Mg2Zn3CdO6 (space group Cm) was studied in HSE (remark: doubtful: it includes the strain energy of another functional's geometry), where its E_mix (ref. MgZn2O3 and MgCd2O3, both P3m1) equals 13.64 meV atom⁻¹.
Within SCAN, a (0001) slab of Ag (metallic silver) (≈7 Å thick, Ag → Au substitution at the outermost Ag sites) is found to have a density of states N(E) averaged over approximately E_F ± 0.2 eV of 0.284 states/eV per atom.
Within r²SCAN, the (11-20) face of ScInN2 (space group P3m1) (8.9 Å slab) is found to have an E_surf of 1.62 J/m2.
Li2NbBiO6 (space group R-3) was studied in GGA-PBE, where its B_0 equals 119 GPa.
Within HSE06@PBE, the (100) surface of SnCd2F6 (space group I4/mmm) (7.9 Å film) is found to have a calculated E_g (direct) of 3.272 eV.
Ni substituting for Cd (site 2 of 3) in Mg2ZnCd3O6 (space group Cm) (1 in 6) was studied in HSE (remark: doubtful), where its calculated largest eigenvalue gap in the neighborhood of the Fermi level equals 1.652 eV.
Within GGA-PBE, a neutral silicon-on-titanium antisite in TiIrSi (space group Pnma) (24-atom cell, μ_i = μ_i(pure element)) (remark: doubtful: it includes the strain energy of another functional's geometry) is found to have an E_form of 3.34 eV.
CsHF2 (cesium hydrogen fluoride) (space group I4/mcm) was studied in LDA, where its highest phonon frequency at q = 0 for the cell used in the calculation equals 1737 cm^-1.
Within GGA-PBE, Ti2N2O (space group Cc) is found to have a lowest ω_opt(Γ) (< 0 if imaginary) of 171.6 cm^-1.
The (001) surface of Li2AgSn2 (space group I41/amd) (5.0 Å film) was studied in GGA-PBE, where its work function equals 3.28 eV.
brookite titanium(IV) oxide was studied in SevenNet-0 (machine-learned potential), where its formation enthalpy equals -3.08 eV atom⁻¹. Experiment gives it a formation enthalpy of -941.8 kJ/mol (brookite, 298 K).
Within HSE06@PBE, the (010) face of monoclinic KO3Cl (space group P21/m) (14.0 Å slab) is found to have a calculated band gap E_g of 6.85 eV. Experimentally, bulk KO3Cl (P21/m) has a band gap of 8.0 eV (reflection and photoemission yield spectra).